Computed values

crystal	space group	system	lab value	functional	remark	result
In<sub>3</sub>Au<sub>3</sub>N<sub>2</sub>Sb<sub>2</sub>	No. 99	same cell size and shape as Au<sub>3</sub>In<sub>3</sub>N<sub>2</sub>Bi<sub>2</sub>	-	DFT (PBE)	-	near-Fermi-level density of states (DOS, window half-width ≈ 0.2 eV) 0.471 states/eV per atom
bcc elemental bismuth	-	-	-	r2SCAN meta-GGA	-	near-Fermi-level density of states (DOS, window half-width ≈ 0.2 eV) 0.634 states/eV per atom; ⟨v<sub>F</sub>⟩ 13.94 10⁵ m/s
AgAuB₂C₂	P-3m1, trigonal	-	-	DFT-LDA	-	near-Fermi-level density of states (DOS, window half-width ≈ 0.2 eV) 0.246 states/eV per atom
Cd<sub>4</sub>TiCaSb<sub>4</sub>	No. 10	under uniaxial strain of +1.2% in the [010] direction	-	DFT (PBE)	-	near-Fermi-level density of states (DOS, window half-width ≈ 0.2 eV) 0.390 states/eV per atom; spin polarization near the Fermi level 73.30 %; maximum spin magnetic moment on a single atom 1.810 Bohr magnetons
Co2SeS	P-6m2	-	-	DFT (PBEsol)	-	near-Fermi-level density of states (DOS, window half-width ≈ 0.2 eV) 0.858 states/eV per atom; ⟨v<sub>F</sub>⟩ 2.770 10⁵ m/s; arithmetic mean of the Voigt and Reuss shear moduli 34.26 GPa; polycrystalline Young's modulus (Hill) 96.29 GPa; stiffness matrix element C11 239.0 GPa; stiffness matrix element C12 128.8 GPa
Al<sub>4</sub>CuRu	No. 97	under uniaxial strain of -0.5% in the [110] direction	-	PW91	-	near-Fermi-level density of states (DOS, window half-width ≈ 0.2 eV) 0.513 states/eV per atom
B2 MnNi	No. 221	-	-	DFT (PBEsol)	-	near-Fermi-level density of states (DOS, window half-width ≈ 0.2 eV) 0.763 states/eV per atom; ⟨v<sub>F</sub>⟩ 3.301 10⁵ m/s; spin polarization near the Fermi level -66.13 %; maximum spin magnetic moment on a single atom 3.339 Bohr magnetons
WN	P63mc	+4.5% biaxial strain in the (0001) plane	-	DFT-LDA	-	near-Fermi-level density of states (DOS, window half-width ≈ 0.2 eV) 0.755 states/eV per atom; ⟨v<sub>F</sub>⟩ 3.515 10⁵ m/s
InBSb<sub>2</sub>	No. 156	(11-20) biaxial strain, ε = +1.6%	-	revPBE+SOC	-	near-Fermi-level density of states (DOS, window half-width ≈ 0.2 eV) 0.280 states/eV per atom; ⟨v<sub>F</sub>⟩ 4.714 10⁵ m/s
Zn<sub>5</sub>La	No. 191	same cell size and shape as ErZn<sub>5</sub>	-	DFT (PBE)	doubtful	near-Fermi-level density of states (DOS, window half-width ≈ 0.2 eV) 0.394 states/eV per atom
OsHgSr<sub>2</sub>O<sub>6</sub>	No. 225	-	-	AM05	-	near-Fermi-level density of states (DOS, window half-width ≈ 0.2 eV) 0.440 states/eV per atom; spin polarization near the Fermi level 93.97 %; maximum spin magnetic moment on a single atom 1.168 Bohr magnetons
SnZrSe<sub>4</sub>	-	free-standing 2D crystal, biaxial strain ε<sub>∥</sub> = +1.6%	-	PBE+SOC	-	near-Fermi-level density of states (DOS, window half-width ≈ 0.2 eV) 0.207 states/eV per atom
PbGeCTe	P3m1	on the lattice of PbGeCSe	-	r2SCAN+rVV10	-	near-Fermi-level density of states (DOS, window half-width ≈ 0.2 eV) 0.218 states/eV per atom; ⟨v<sub>F</sub>⟩ 13.01 10⁵ m/s
TiHfSe<sub>4</sub>	No. 164	-	-	PBE+D3(BJ)	-	near-Fermi-level density of states (DOS, window half-width ≈ 0.2 eV) 0.202 states/eV per atom; arithmetic mean of the Voigt and Reuss shear moduli 28.46 GPa; polycrystalline Young's modulus (Hill) 68.53 GPa; stiffness matrix element C11 113.3 GPa; stiffness matrix element C12 22.35 GPa; stiffness matrix element C13 12.07 GPa
SnCu<sub>2</sub>Ag	No. 187	(0001) biaxial strain, ε = +1.6%	-	DFT (PBEsol)	-	near-Fermi-level density of states (DOS, window half-width ≈ 0.2 eV) 0.409 states/eV per atom; ⟨v<sub>F</sub>⟩ 9.398 10⁵ m/s; strain energy 4.282 meV/atom; average in-plane normal stress (+ tensile, − compressive) 2.260 GPa
YGdSb<sub>2</sub>	No. 166	-	-	DFT (PBEsol)	doubtful: the average over energy may be far from the value at the Fermi level itself, and can even change the other way	near-Fermi-level density of states (DOS, window half-width ≈ 0.2 eV) 0.164 states/eV per atom; ⟨v<sub>F</sub>⟩ 5.405 10⁵ m/s; spin polarization near the Fermi level -0.09 %
cubic CsHgCl3	Pm-3m	-	-	DFT-LDA	-	near-Fermi-level density of states (DOS, window half-width ≈ 0.2 eV) 0.086 states/eV per atom
MoTiK<sub>2</sub>O<sub>6</sub>	No. 123	-	-	revTPSS	-	near-Fermi-level density of states (DOS, window half-width ≈ 0.2 eV) 0.093 states/eV per atom
CsCl-type nickel monoaluminide	-	-	-	revPBE	-	near-Fermi-level density of states (DOS, window half-width ≈ 0.2 eV) 0.440 states/eV per atom; ⟨v<sub>F</sub>⟩ 7.049 10⁵ m/s
L10 FeNi	P4/mmm	-	FeNi (alloy, Fm-3m): ordered moment 2.6 μB (for Fe, neutron diffuse scattering)	DFT (PBEsol)	-	near-Fermi-level density of states (DOS, window half-width ≈ 0.2 eV) 0.621 states/eV per atom; ⟨v<sub>F</sub>⟩ 4.495 10⁵ m/s; spin polarization near the Fermi level -34.94 %; maximum spin magnetic moment on a single atom 2.562 Bohr magnetons; ΔE relative to the CsCl-type structure -161.5 meV/atom
NiAl2	Immm	-2.4% biaxial strain in the (001) plane, other dimensions held	-	DFT (PBEsol)	-	near-Fermi-level density of states (DOS, window half-width ≈ 0.2 eV) 0.277 states/eV per atom; ⟨v<sub>F</sub>⟩ 7.406 10⁵ m/s; strain energy 14.03 meV/atom; average in-plane normal stress (+ tensile, − compressive) -7.447 GPa
YbReMnSb2	P3m1	+1.5% uniaxial strain along [0001]	-	RPBE	-	near-Fermi-level density of states (DOS, window half-width ≈ 0.2 eV) 0.988 states/eV per atom; spin polarization near the Fermi level 40.17 %; maximum spin magnetic moment on a single atom 3.101 Bohr magnetons
MoW	No. 40	+2.4% [010] uniaxial strain, lateral dimensions fixed	-	DFT (PBE)	-	near-Fermi-level density of states (DOS, window half-width ≈ 0.2 eV) 0.440 states/eV per atom; strain energy 11.36 meV/atom; axial stress under uniaxial loading (tensile positive) 9.423 GPa
MnFe2Ni3	Pmmm	-	-	DFT (PBEsol)	-	near-Fermi-level density of states (DOS, window half-width ≈ 0.2 eV) 1.069 states/eV per atom; spin polarization near the Fermi level 29.67 %; maximum spin magnetic moment on a single atom 2.417 Bohr magnetons